First-principles data

When Ga3AlN2P2 (Cmm2) is calculated with MGGAC (remark: doubtful: the gap is so narrow that the bands may be inverted), the m_e* is 0.16 m₀.

We ran PBEsol+D3(BJ) on rhombohedral ZnSrO2 (R-3m) ((0001)-plane biaxial strain: +2.4%, cell clamped out of plane) and found that its calculated minimum vertical band gap is 2.920 eV. As measured, ZnSrO2 (Pnma) has a band gap of 3.95 eV (nanostructure, optical absorption edge).

We ran OFR2 on cristobalite-type AlPO4 (I-4) and found that its V/N is 15 Å3/atom. When AlPO4 (P3121) is measured, the volume is 12.86 Å³/atom (diffraction).

When tetragonal NbCo2Si2 (I4/mmm) (+1.6% (100) biaxial strain) is calculated with SevenNet-l3i5 (machine-learned potential), the V/N is 13 Å3/atom.

When tetragonal Au2BaB2 (I4/mmm) (lattice parameters set to BaRh2B2 values) is calculated with DFT (PBEsol), the mean density of states in a window of roughly ±0.2 eV centred on E_F is 0.389 states/eV per atom, the direction-averaged Drude plasma frequency is 5.763 eV, the ħω_p,ab is 6.465 eV, the Drude plasma frequency for light polarized along c is 4.006 eV, the direction-averaged resistivity scaling figure of merit (ρ_0λ) is 11.65 10⁻¹⁶ Ω m² and the ρ_0λ within the basal plane is 9.284 10⁻¹⁶ Ω m².

We ran WC on cubic Cr3Ge (Pm-3n) (-1.5% (111) biaxial strain) and found that its mean density of states in a window of roughly ±0.2 eV centred on E_F is 0.748 states/eV per atom.

When InSnS3 (P-31m) (on the lattice of InGeS3) is calculated with rVV10 (remark: without LO-TO splitting), the ω_max(Γ) is 346 1/cm.

We ran DFT (PBEsol) on trigonal Al3NiRu2 (P-3m1) (under an applied pressure of 5 GPa) and found that its min. optical phonon freq. at Γ (imag. as negative) is 193.5 1/cm.

We ran DFT (r2SCAN) on hexagonal NiZrSb (P6_3mc) and found that its ρ_calc is 8.188 g/cm3, its mean NN distance is 2.642 Å, its cell length a is 4.360 Å, its lattice parameter c is 6.693 Å and its average of the 14 shortest interatomic distances from the Zr site is 3.096 Å.

We ran DFT (r2SCAN) on monoclinic Sc3Cd3As3Se2S (Cm) and found that its highest phonon frequency at q = 0 for the cell used in the calculation is 322.7 1/cm and its mixing energy relative to CdScAsS and CdScAsSe in the R3m structure is -0.079 meV per atom.

We ran DFT (PBEsol) on RbCs2OCl (P4/mbm) and found that its enthalpy of formation is -1.4 eV atom⁻¹.

When hexagonal PbNaSb (P6_3mc) is calculated with PET-MAD-S 1.6+D3(BJ) (machine-learned potential), the elastic stiffness constant C44 is 16.83 GPa, the Voigt-Reuss-Hill Poisson ratio ν_VRH is 0.248, the isotropic aggregate V_P is 2.707 km s⁻¹, the aggregate shear-wave velocity V_S is 1.567 km s⁻¹ and the Debye temperature Θ_D from the average sound velocity is 164.7 K.

When trigonal MoRuNb (P3m1) is calculated with DFT (LDA), the mean density of states in a window of roughly ±0.2 eV centred on E_F is 1.202 states/eV per atom and the mean magnitude of the group velocity on the Fermi surface is 3.894 10⁵ m/s.

We ran DFT (LDA) on NbV2Al3 (C2/m) and found that its V/N is 14 Å3/atom.

We ran WC on monoclinic Ga3LuSiGe3O14 (C2/m) (remark: doubtful: it includes the strain energy of another functional's geometry) and found that its enthalpy of formation is -2.0 eV atom⁻¹.

When monoclinic InZnAgS3 (Cm) is calculated with hybrid DFT (HSE06), the enthalpy of formation is -0.7 eV atom⁻¹.